First-principles data

DFT (PBEsol) gives Al₂Au₂Sr [P4/nmm] a compression modulus of 83 GPa.
hybrid DFT (HSE06) gives MgMnSe2 [P-4m2] (-1% biaxial strain in the (001) plane) a magnetic moment per atom of 1.2 μB per atom.
DFT-LDA gives NaLiTlPO4 [I-4] an average electron effective mass of 0.69 m₀.
r²SCAN+D3(BJ) gives P4S9 [P21/c] (+2% uniaxial strain along [100], other dimensions held) a computed Eg^dir of 2.899 eV.
DFT-LDA predicts that PbIn₂C [P6₃/mmc] has a density of states N(E) averaged over approximately EF ± 0.2 eV of 0.296 states/eV per atom.
HISS predicts that C₃S₈ [P-1] (external pressure of 1 GPa) has a computed energy gap of 2.4 eV.
MEAM (force field) predicts that Cu₃Pd₅ [P4/mmm] ([100]–[001] shear strain: +0.75%) has an E(ε) − E(0) of 0.186 meV atom⁻¹ and a shear component of the stress tensor of 0.603 GPa.
HSE12 predicts that In₂NiCo₂ [R3m] has a magnetic moment per atom of 0.9 μB per atom.
PET-MAD-S 1.6+D3(BJ) (machine-learned potential) gives Zn₅CdSe₄Te₂ [P31m] (biaxial ε∥ = +0.8%, (0001) plane) a V/N of 25 Å^3/atom.
DFT (r2SCAN) gives Cr₅RbS₈ [C2/m] (biaxial ε∥ = +1.5%, (001) plane) a computed energy gap of 0.8 eV.
DFT (r2SCAN) predicts that Cd₄PbSe₂Te₃ [I-4m2] has an average electron effective mass of 0.21 m₀.
DFT-LDA predicts that calcium titanium sulfide [Pm-3m] has a Poisson's ratio (Hill) of 0.337, a longitudinal wave velocity of the polycrystalline aggregate of 6.516 km/s, an isotropic aggregate VS of 3.233 km/s and a θD from the mean sound velocity of 397.8 K.
DFT (r2SCAN) predicts that CsRbMg2Bi2 [P4mm] has a compression modulus of 18 GPa.
MACE-MPA-0 (machine-learned potential) gives MgPbSnSe3 [P3m1] (on the lattice of MgPbSnS3) a G_VRH of 27.24 GPa, a VRH Young's modulus of 73.48 GPa, a C11 of 112.2 GPa, a C12 of 49.82 GPa, a C13 of 74.51 GPa and a C33 of 112.9 GPa.
rVV10 predicts that C₄H₆N₄O₃S₂ [P-1] (biaxial ε∥ = -1%, (100) plane) has an average electron effective mass of 2.85 m₀.
PET-OMat-S+D3(BJ) (machine-learned potential) predicts that PtSrCl₆ [R-3m] has a C11 of 13.08 GPa, a C12 of 10.41 GPa, a C13 of 25.27 GPa, a C33 of 76.03 GPa and a C44 of 26.82 GPa.
r²SCAN+rVV10 predicts that VPtS4 [P-3m1] has a V/N of 18 Å^3/atom.
Measurements on unstrained ZnSe (F-43m) find a band gap of 2.7 eV (bulk). DFT (PBEsol) predicts that ZnSe [P63mc] (on the lattice of ZnS) has a computed energy gap of 1.9 eV.
DFT (PBEsol) gives RuCuCe₂Si₂ [P-4m2] a V/N of 18 Å^3/atom.
PET-OMAD-S (machine-learned potential) gives In₂Ba [P6/mmm] a formation energy of -0.4 eV/atom.
In the lab, BaAl2O4 (P6322) shows a volume of 14.88 Å³/atom (diffraction). MS2 predicts that BaAl2O4 [P6322] has a V/N of 15 Å^3/atom.
vdW-DF-cx gives W₃S₂Se₂Te₂ [P3m1] (biaxial ε∥ = -2%, (0001) plane) a V/N of 21 Å^3/atom.
DFT (PBEsol) predicts that anti-CdI2-type tantalum hemicarbide ([1-100]–[0001] shear strain: +1.12%) has a R at 589 nm of 47.40 %, a n at 589 nm of 3.416, a k at 589 nm of 2.545, a n at 193 nm of 2.172 and a k at 193 nm of 2.061.
DFT (r2SCAN) predicts that NbCs₂I₆ [Fm-3m] (remark: doubtful: a missing or small moment may come from starting with too little spin, or none) has a density of states N(E) averaged over approximately EF ± 0.2 eV of 1.157 states/eV per atom.
vdW-DF-C09 predicts that Al₃Cu₂Ag [P-3m1] has a density of states N(E) averaged over approximately EF ± 0.2 eV of 0.323 states/eV per atom.
hybrid DFT (HSE06) gives LiPt₃Sr₂As₄ [P-4m2] a density of states N(E) averaged over approximately EF ± 0.2 eV of 0.270 states/eV per atom.
DFT (PBEsol) gives Cd₂Pt₃Fe [P4/mmm] (remark: without LO-TO splitting) an ω_max(Γ) of 254 cm⁻¹.
DFT (r2SCAN) predicts that BiZrMg [P4/nmm] has a density of states N(E) averaged over approximately EF ± 0.2 eV of 0.300 states/eV per atom, a G_VRH of 37.61 GPa, a VRH Young's modulus of 95.07 GPa, a C11 of 106.2 GPa, a C12 of 51.10 GPa and a C13 of 37.80 GPa.
WC gives GaAuCl₄ [I-4] a formation energy of -0.8 eV/atom.
HSE06+D3(BJ) predicts that H₅AsCl₂ [Imm2] has a computed Eg^dir of 6.319 eV.
DFT (r2SCAN) predicts that CdMgCa₂Sr₂P₄ [Cm] (+1% strain applied along the [100] axis) has a distance from strontium to the furthest atom in its first coordination sphere of 3.239 angstrom and an average transverse strain of -0.359 %.
DFT (r2SCAN) gives Ir₃Ru [Pm-3m] (in the ZrIr₃ lattice) a density of states N(E) averaged over approximately EF ± 0.2 eV of 1.071 states/eV per atom and an average band velocity magnitude at EF of 5.998 10⁵ m/s.